Calculated properties

Formula & Symmetry & System & Functional & Minimum direct G0W0 band gap (r2SCAN starting point) [eV] & Energy difference between the lowest direct and fundamental quasiparticle gaps (G₀W₀, r²SCAN starting point) [eV] & experimental value \\
\hline
Sc(ClO$_{2}$)$_{3}$ & R32 & - & G0W0 from r2SCAN & 6.39 & 0.03 & - \\
ScOCl & Pmmn & - & G0W0 from r2SCAN & 7.37 & 0.00 & - \\
Hg2(OH)F3·H2O & Pm & - & G0W0 from r2SCAN & 3.36 & 0.00 & - \\
K$_{3}$NbO$_{4}$ & Pmn2$_{1}$ & - & G0W0 from r2SCAN & 6.33 & 0.03 & - \\
RbTiO$_{2}$(OH) & Ama2 & - & G0W0 from r2SCAN & 6.39 & 0.00 & - \\
PtAsP & P213 & - & G0W0 from r2SCAN & 1.71 & 0.62 & - \\
NaLi$_{3}$S$_{2}$ & P2$_{1}$/m & start: r²SCAN & G0W0 from r2SCAN & 5.83 & 0.00 & - \\
Ag$_{2}$AlBSe$_{4}$ & I$\bar{4}$ & - & G0W0 from r2SCAN & 2.63 & 0.03 & - \\
GeSbTe$_{2}$I & P$\bar{3}$m1 & start: r²SCAN & G0W0 from r2SCAN & 1.15 & 0.04 & - \\
TeSe2 & C2 & start: r²SCAN & G0W0 from r2SCAN & 0.74 & 0.03 & - \\
Li$_{3}$TiS$_{3}$I & Pm & - & G0W0 from r2SCAN & 2.21 & 0.00 & - \\
NaLuSi & F-43m & - & G0W0 from r2SCAN & 1.19 & 0.00 & - \\
Na$_{2}$MgSiSe$_{4}$ & I$\bar{4}$2m & - & G0W0 from r2SCAN & 4.01 & 0.06 & - \\
stibiotantalite (TaSbO$_{4}$) & - & start: r²SCAN & G0W0 from r2SCAN & 4.73 & 0.04 & band gap = 3.7 eV (powder, diffuse reflectance) \\
BaBiAuO$_{2}$ & Cmcm & start: r²SCAN & G0W0 from r2SCAN & 3.19 & 0.19 & - \\
BaSn$_{2}$Te$_{2}$S & Imm2 & start: r²SCAN & G0W0 from r2SCAN & 0.84 & 0.00 & - \\